Calculated properties

Task: estimate the r²SCAN result for MgRuGe₄ (I4/mcm, tetragonal).
Answer: Ru 4d PDOS per atom integrated over occupied states 7.5, occupied Ru 4d band center relative to the Fermi level -3.24 eV, Ge 4s PDOS per atom integrated over occupied states 1.5, occupied Ge 4s band center relative to the Fermi level -8.70 eV, Ge 4p PDOS per atom integrated over occupied states 2.7 and occupied Ge 4p band center relative to the Fermi level -3.98 eV

Q: What does r²SCAN give for Mg₂SnN (P6₃/mmc, hexagonal)?
A: The width of the hyperbolic region is 1.38 eV and the average interband ε₂ between 800 and 2500 nm is 7.3.

As measured, CN5S5O3F (P-1) has a volume of 15.56 Å³/atom (diffraction).
Task: estimate the r²SCAN+rVV10 result for CN5S5O3F (P-1).
Answer: volume 14.9 Å3/atom

Task: estimate the r²SCAN result for Ba₂V₂OSe₂F₂ (I4/mmm, tetragonal).
Answer: CBM effective mass 0.50 m_0